Simulation summary

At the r²SCAN level, ordered AgTe0.25S1.75 (P1, No. 1) shows a net magnetic moment of 0.00 μB/atom.
At the r2SCAN+rVV10 level, Ta2Hg3O2F8 (C2/m, No. 12) shows a density of 6.56 g/cm³ and a cohesive energy of 4.75 eV/atom.
At the r²SCAN level, rutile RhO2 shows a formation energy of -0.96 eV/atom. Measurements on it find a formation enthalpy of -244.9 kJ/mol, or -0.8462 eV/atom (powder, 298.15 K, solid-state EMF cell).
At the HSE level, RhSeBr (P63mc) shows a computed band gap of 1.84 eV.
According to GGA-PBE, GaCu2Mg (Fm-3m, No. 225) has a density of 6.41 g/cm³, an energy above competing phases of 43 meV/atom, a cohesive energy of 2.93 eV/atom and a states at Fermi level of 0.21 per eV per atom.
At the GGA-PBE level, TaAu2CuSe4 (P-42m, No. 111) shows a formation energy of -0.41 eV/atom.
According to r²SCAN, TaScYb2O6 (P21/c, No. 14) has a shear modulus of 89 GPa and a Young's modulus of 228 GPa.
At the HSE level, K4HBr3 (Pm-3m) shows a computed band gap of 4.44 eV.
At the r²SCAN level, W3Nb (P4/mmm, No. 123) shows a volume of 16.4 Å³/atom.
According to G0W0@r2SCAN (with r2SCAN's spin-orbit coupling added), BiMg2CsH2 (P-3m1, No. 164) has a computed least direct gap by G0W0 with spin-orbit coupling of 2.05 eV and a computed excess of the least direct gap over the band gap by G0W0 with spin-orbit coupling of 0.09 eV.
At the a constant relaxation time in r2SCAN with spin-orbit coupling level, CdKAs (P4/nmm, No. 129) (temperature: 300, doping: 20) shows a Seebeck coefficient with 10²⁰ electrons per cm³ at 300 K from the bands alone of -51 μV/K and a Seebeck coefficient with 10²⁰ holes per cm³ at 300 K from the bands alone of 143 μV/K.
According to HSE, NO2BrF6 (C2/m, No. 12) has a computed least direct gap of 4.03 eV.